Calculated properties

formula	space group	case	method	remark	result	expt.
CaNaSbO$_{4}$	No. 26	-	r2SCAN	-	net magnetization 0.00 μB per atom	-
Fe$_{2}$Ca$_{2}$NaO$_{5}$	No. 5	-	PBE+U	-	average volume per atom 12.1 Å^3/atom	-
LaCl2	I4/mmm	-	PBE	-	average volume per atom 29.8 Å^3/atom	-
BiAuNa	No. 129	-	r2SCAN	-	crystallographic density D$_{x}$ 9.19 g/cm3; signed distance to the hull of all other phases (positive above) 90 meV atom⁻¹; atomization energy per atom 2.50 eV per atom; N(E$_{F}$) 0.39 per eV per atom	-
AcK$_{3}$Br$_{6}$	No. 12	-	r²SCAN0	-	theoretical smallest direct band-gap energy E$_{g}$,dir 6.77 eV; crystallographic density D$_{x}$ 3.25 g/cm3; signed distance to the hull of all other phases (positive above) 71 meV atom⁻¹	-
Cu$_{4}$Rb$_{3}$F$_{12}$	No. 107	-	r2SCAN	-	formation enthalpy -2.16 eV per atom	-
monoclinic NiDyO$_{3}$	-	-	r²SCAN+U	-	average volume per atom 10.6 Å^3/atom	-
Cs2HfF6	P63mc	-	r2SCAN	-	occupied Cs p-band center -3.85 eV	-
FeMn$_{3}$GeAs	No. 25	-	r2SCAN	-	crystallographic density D$_{x}$ 6.88 g/cm3; atomization energy per atom 3.78 eV per atom; N(E$_{F}$) 0.44 per eV per atom	-
Rb$_{4}$MoO$_{6}$	No. 1	-	HSE06	-	theoretical smallest direct band-gap energy E$_{g}$,dir 2.82 eV	-
Ga$_{2}$CoMn	No. 139	-	r2SCAN	-	average volume per atom 13.1 Å^3/atom	Ga2CoMn (Fm-3m): volume = 12.47 Å³/atom (diffraction)
HfZr2O6	P42/nmc	-	r2SCAN	without LO-TO splitting	maximum zone-center phonon frequency (no LO-TO splitting) 658 cm^-1	-
ilmenite-type manganese metagermanate	-	-	r²SCAN+U	-	crystallographic density D$_{x}$ 5.57 g/cm3	MnGeO3 (orthopyroxene, Pbca): density = 4.777 g/cm³ (calculated from lattice constants, X-ray diffraction)
Co$_{4}$RbO$_{8}$	No. 87	-	r2SCAN	the magnetic order is undecided	max. atomic moment 0.51 μB; saturation magnetic polarisation J$_{s}$ 0.00 T; magnitude of the spin polarisation P at the Fermi energy 0.0 %; FM stabilisation energy against the most favourable competing order -2 meV per magnetic atom	-
Hf3Zn4Ge2	P-62m	-	r2SCAN	-	theoretical E$_{g}$ 0.00 eV	-
Na2ZrAs2	I41/acd	no spin	r²SCAN+rVV10	-	formation enthalpy -0.71 eV per atom	-